crystal & space group & experiment & theory & remark & result \\
\hline
NbReSi & Ima2, orthorhombic & - & DFT (r2SCAN) & - & crystal density 11.36 g/cm3; E_compound − E_competing phases -90 meV atom⁻¹; cohesive energy per atom 6.79 eV atom⁻¹; DOS at the Fermi level 0.43 per eV per atom \\
VO2F (vanadium dioxide fluoride) & Cm, monoclinic & - & r2SCAN+U+rVV10 & - & crystal density 3.71 g/cm3; E_compound − E_competing phases 85 meV atom⁻¹ \\
CePtSi & I41md, tetragonal & - & DFT (PBE) & - & crystal density 9.56 g/cm3; E_compound − E_competing phases -68 meV atom⁻¹; cohesive energy per atom 5.93 eV atom⁻¹; DOS at the Fermi level 1.58 per eV per atom \\
SrZnOS (strontium zinc oxysulfide) & P63mc, hexagonal & - & DFT (PBE) & - & cell volume per atom 19.6 Å³/atom \\
Zr5Nb2O12 & Imm2, orthorhombic & - & DFT (r2SCAN) & - & crystal density 5.53 g/cm3; E_compound − E_competing phases 137 meV atom⁻¹; cohesive energy per atom 7.25 eV atom⁻¹ \\
YAgTe2 & P-3m1, trigonal & - & r2SCAN+rVV10 & - & net spin moment 0.00 μB/atom \\
Ba3FeN3 & P63/m, hexagonal & - & r2SCAN+rVV10 & - & net spin moment 0.00 μB/atom \\
CaPtF6 (calcium hexafluoroplatinate(IV)) & R-3, rhombohedral & - & DFT (PBE) & - & formation energy per atom -2.37 eV atom⁻¹ \\
GeO2 & C2/m & - & hybrid DFT (HSE06) & - & net spin moment 0.00 μB/atom \\
K2CoMnO4 & I-4 & - & r2SCAN+U & - & formation energy per atom -1.64 eV atom⁻¹ \\
CuSe2O5 (copper(II) diselenite) & C2/c, monoclinic & ordered moment = 0.52 μB (for Cu, at 6 K, by neutron diffraction, on a single crystal) & r2SCAN+rVV10 & - & largest site-resolved magnetic moment 0.64 μB; magnetic polarization J 0.00 T; E(lowest non-FM order) − E(FM) -27 meV per magnetic atom \\
MgZr2Si2 & P4/mbm, tetragonal & - & DFT (r2SCAN) & - & net spin moment 0.00 μB/atom \\
Cs2AgCuBr5 & P4/mmm, tetragonal & - & r2SCAN+rVV10 & - & formation energy per atom -1.16 eV atom⁻¹ \\
EuPtSb & Pnma, orthorhombic & - & DFT (r2SCAN) & - & cell volume per atom 23.4 Å³/atom \\
CsBi2Br7 & P-1, triclinic & - & HSEsol & - & formation energy per atom -1.04 eV atom⁻¹ \\
BaBe2Si2O7 & Fmm2, orthorhombic & - & DFT (r2SCAN) & - & net spin moment 0.00 μB/atom \\
NiP2 (nickel diphosphide) & Pnma, orthorhombic & NiP2 (phase not stated): density = 4.7 g/cm³ (synthesised at 65 kbar) & DFT (r2SCAN) & - & crystal density 4.49 g/cm3; cohesive energy per atom 4.18 eV atom⁻¹; DOS at the Fermi level 0.05 per eV per atom \\
Co5O8 & F-43m, cubic & - & DFT (r2SCAN) & - & formation energy per atom -1.22 eV atom⁻¹ \\
Zr2MnIrSi2 & Pmn21 & - & DFT (r2SCAN) & - & formation energy per atom -0.99 eV atom⁻¹ \\
AcFeMoO6 & P4/nmm, tetragonal & - & r2SCAN+U & - & crystal density 6.48 g/cm3; E_compound − E_competing phases 52 meV atom⁻¹ \\
Ca2BiInO6 & R-3, rhombohedral & - & r2SCANh & - & net spin moment 0.00 μB/atom \\
RbAuTe & Pnma, orthorhombic & - & r2SCAN+rVV10 & - & G 7 GPa; modulus of elasticity in tension 18.2 GPa \\
CaTm2O4 & Fd-3m, cubic & - & DFT (PBE) & - & cell volume per atom 15.4 Å³/atom \\
chalcopyrite CuInS2 & I-42d & volume = 21.20 Å³/atom (diffraction) & hybrid DFT (HSE06) & - & cell volume per atom 21.6 Å³/atom \\
NaTlSn2 & I4/mmm & - & derived from the RPA on formation and cohesion (on PBEsol's orbitals) & - & E_form(RPA) normalised by the number of Na atoms -0.45 eV \\
Zr6Fe14Co8Zn & Fm-3m, cubic & - & DFT (r2SCAN) & - & largest site-resolved magnetic moment 2.85 μB; magnetic polarization J 1.29 T; magnitude of the spin polarization at the Fermi level 36 %; E(lowest non-FM order) − E(FM) 92 meV per magnetic atom \\
tetragonal scheelite bismuth vanadium tetraoxide & - & - & evGW0 from r2SCAN & - & evGW0 direct band gap 3.88 eV \\
Mn2F5 & Pc, monoclinic & Mn2F5 (phase not stated): density = 3.86 g/cm³ (powder, directly measured, not X-ray) & r2SCAN+U+rVV10 & - & crystal density 4.08 g/cm3 \\
Ba2YInSe5 & Cmc21 & - & r2SCAN+rVV10 & - & reaction energy for loss of selenium as a solid 1.42 eV atom⁻¹; weight loss as selenium in the first decomposition step 13.6 % \\
CeNi4Tl & F-43m & - & DFT (r2SCAN) & the magnetic order is undecided & net spin moment 0.07 μB/atom \\
LiBeBO3 & P21, monoclinic & - & G0W0 with the Bethe-Salpeter equation (from r2SCAN) & - & lowest direct exciton energy (G0W0+BSE) 10.60 eV; calculated excitonic binding energy entering the optical bandgap 0.99 eV \\
Y2Mn7O10 & C2/m, monoclinic & - & r2SCAN+U & - & largest site-resolved magnetic moment 4.23 μB; magnetic polarization J 0.00 T; E(lowest non-FM order) − E(FM) -60 meV per magnetic atom \\